DFT results

| Crystal | Space group | Case | Functional | Remark | Theoretical direct gap Eg,dir [eV] | experimental value |
|---|---|---|---|---|---|---|
| MgAl2SnO6 | R32 | at 4 GPa | HSE06@PBE | - | 3.363 | - |
| Ge3Si3N8 | R3 | +2.4% biaxial strain in the (10-10) plane, other dimensions held | HSE06@PBE | - | 3.758 | - |
| cubic CsPbF3 | Pm-3m | - | HSE06@PBE | - | 3.978 | - |
| MoSSe | P3m1 | (0001)-plane biaxial strain: +3% | HSE06@PBE | - | 0.996 | - |
| ZnCdSSe | P3m1 | - | PBE0 | - | 2.512 | Cd0.5Zn0.5S0.5Se0.5 (wurtzite, P63mc): band gap = 2.43 eV (film, 300 K, optical transmission) |
| GeTiO3 | R-3 | -3% biaxial strain in the (0001) plane | HSEsol | - | 2.476 | - |
| MoSeTe | P63mc | - | vdW-DF-cx | - | 1.226 | - |
| wurtzite Si0.5Ge0.5 | P63mc | (0001)-plane biaxial strain: -2.4% | HSE06@PBE | - | 1.544 | - |
| Hf2SiN4 | Imma | - | PBE0@PBE | - | 3.275 | - |
| Zn6SeTe5 | P3m1 | - | DFT-PBE | - | 0.731 | - |
| TiSn3S3Se5 | P3m1 | - | DFT-HSE06 | - | 1.087 | - |
| TaYSr2F12 | C222 | - | DFT (LDA) | - | 4.538 | - |
| 1T-SnSe2 | P-3m1 | +1.5% uniaxial strain along [1-100] | LDA+SOC | doubtful: the gap is so narrow that the bands may be crossed or inverted | 0.475 | unstrained SnSe2 (CdI2 type (C6), P-3m1): smallest direct gap = 1.62 eV (direct transition, optical absorption) |
| ordered Al0.75In0.25N | P-43m | - | r2SCAN+D4 | - | 2.913 | - |
| zinc-blende InP | - | uniaxial strain ε = -0.75% along [110] | RPBE | - | 0.628 | unstrained InP (cubic (-43m), F-43m): band gap = 1.35 eV |
| Au4ClI3 | Cm | at 0.5 GPa | DFT-PBEsol | - | 1.752 | - |